ZnCdAl (No. 99), -3% uniaxial strain along [110], other dimensions held
functional: LDA
DOS within ~0.2 eV of EF: 0.249 states/eV per atom
mean carrier speed at the Fermi energy: 10.81 10⁵ m/s
strain energy: 6.750 meV/atom
uniaxial tensile stress (negative in compression): -4.671 GPa

Nb₄C₃N (No. 221)
functional: PET-MAD-S 1.6 (machine-learned potential)
bulk modulus K: 244 GPa

MgGeO3 (P4mm), at 1.5 GPa
functional: PBE+D3(BJ)
a-axis length: 3.482 Å
c lattice constant: 4.638 Å
density: 4.281 g/cm^3
mean nearest-neighbor separation: 1.862 Å
shortest Mg–X distance (X in the first shell): 2.081 Å
maximum first-shell Mg–neighbour separation r_max: 2.081 Å
measured: MgGeO3 (ilmenite, R-3) at ambient pressure: density 4.97 g/cm³

ScIn₃N₄ (No. 221), -2.4% uniaxial strain along [111]
functional: PET-MAD-S 1.6 (machine-learned potential)
remark: without LO-TO splitting
highest Γ-point phonon frequency: 518 cm^-1

K₂ZnHgBr₆ (No. 123), at 4.5 GPa
functional: PBEsol
a-axis length: 5.168 Å
c lattice constant: 10.31 Å
density: 4.968 g/cm^3
mean nearest-neighbor separation: 2.720 Å

orthorhombic tridymite (silica) (No. 20)
functional: MS2
remark: doubtful
directionally averaged hole effective mass (harmonic mean): 2.428 m_0

LaYC₂I₂ (No. 8), +3.6% biaxial strain in the (001) plane
functional: vdW-DF-cx
DOS within ~0.2 eV of EF: 0.313 states/eV per atom
strain energy: 16.70 meV/atom
half-trace of the in-plane stress tensor (compression negative): 2.724 GPa

TaRuN₂ (No. 156)
functional: PET-MAD-S 1.6 (machine-learned potential)
E_form: -0.41 eV per atom

Zr₃GeO₈ (No. 65)
functional: MACE-MPA-0 (machine-learned potential)
remark: without LO-TO splitting
highest Γ-point phonon frequency: 737 cm^-1

face-centered cubic platinum
functional: GFN1-xTB (tight binding)
volume per atom: 17.3 Å3/atom
measured: volume 15.08 Å³/atom (diffraction)

Fe₂CoAu (No. 123)
functional: PBE
a-axis length: 3.082 Å
density: 11.44 g/cm^3
shortest Au–X distance (X in the first shell): 2.711 Å
maximum first-shell Au–neighbour separation r_max: 3.082 Å

SnSi4C5 (P3m1), +1.6% biaxial strain in the (0001) plane, other dimensions held
functional: PBE
computed smallest direct gap: 2.269 eV

barium iron molybdate (Ba₂FeMoO₆) (No. 139)
functional: PBE+U
computed Eg: 0.00 eV

2H-SiGe
functional: PBE
Voigt–Reuss–Hill shear modulus: 55.02 GPa
isotropic Young's modulus in the Voigt–Reuss–Hill (VRH) scheme: 132.6 GPa
energy relative to the I4̄m2 phase: 22.28 meV/atom

cubic perovskite KMgF3 (Pm-3m), +0.5% biaxial strain in the (110) plane
functional: SevenNet-l3i5+D3(BJ) (machine-learned potential)
remark: without LO-TO splitting
highest Γ-point phonon frequency: 454 cm^-1
measured: unstrained KMgF3 (Pm-3m): highest zone-centre phonon 456.7 cm⁻¹ (single crystal, infrared reflectivity at room temperature)

Ba₂PCl (No. 166), +1.5% uniaxial strain along [1-100]
functional: PBE
lowest zone-center optical phonon frequency (negative if imaginary): 69.07 cm^-1

Sc₃GaAl₂N₆ (No. 8), +3.38% shear strain between [100] and [001]
functional: PBEsol
mean nearest-neighbor separation: 1.957 Å
shortest Sc–X distance (X in the first shell): 2.031 Å
maximum first-shell Sc–neighbour separation r_max: 2.167 Å

Pb3PSb (Pmm2)
functional: PET-OMAD-S (machine-learned potential)
volume per atom: 33.6 Å3/atom

Tl₃SbS₃ (No. 160)
functional: PBEsol
E_form: -0.32 eV per atom

zinc germanium nitride (ZnGeN₂) (No. 160)
functional: PBE+D3(BJ)
volume per atom: 11.7 Å3/atom
measured: ZnGeN2 (Pna21): volume 11.40 Å³/atom (diffraction)

ZrS2 (P-3m1)
functional: PBE+D3(BJ)
density: 3.969 g/cm^3
mean nearest-neighbor separation: 2.554 Å
a-axis length: 3.629 Å
c lattice constant: 5.700 Å
avg. NN distance at the Zr site (6 neighbors): 2.554 Å
measured: density 3.82 g/cm³ (hexagonal, theoretical density), a = 3.69 Å (CdI2 type)

aluminum selenide (Al₂Se₃) (No. 167)
functional: r2SCAN+D4
computed smallest direct gap: 2.097 eV
measured: Al2Se3 (wurtzite, P63mc): band gap 3.1 eV (298 K)

LaIrSi₃ (No. 107), -0.75% biaxial strain in the (110) plane
functional: PBEsol
remark: without LO-TO splitting
highest Γ-point phonon frequency: 392 cm^-1

NbSeTe (P-6m2), P-6m2 order with 30% unlike pairs
functional: LDA
remark: doubtful
DOS within ~0.4 eV of EF: 0.811 states/eV per atom

KTl₂FeF₆ (No. 225)
functional: PBE+U
largest atomic spin magnetic moment: 4.420 μB

AlB2N2P (Cm)
functional: LDA
average electron effective mass: 0.42 m_0

PdNiSi₂ (No. 31), on the lattice of PdNiGe2
functional: SCAN
DOS within ~0.2 eV of EF: 0.298 states/eV per atom

Rb4CuPBr3 (P-6m2)
functional: PBE
volume per atom: 42.2 Å3/atom

GaInN₂ (No. 166)
functional: PBE
volume per atom: 11.4 Å3/atom

YCu (Pm-3m)
functional: SevenNet-0 (machine-learned potential)
remark: without LO-TO splitting
highest Γ-point phonon frequency: 100 cm^-1

La₂LuAlO₆ (No. 12)
functional: r²SCAN
shortest O–X distance (X in the first shell): 1.909 Å
maximum first-shell O–neighbour separation r_max: 2.376 Å

InGa₂Al₃P₆ (No. 8)
functional: PBEsol
computed Eg: 1.39 eV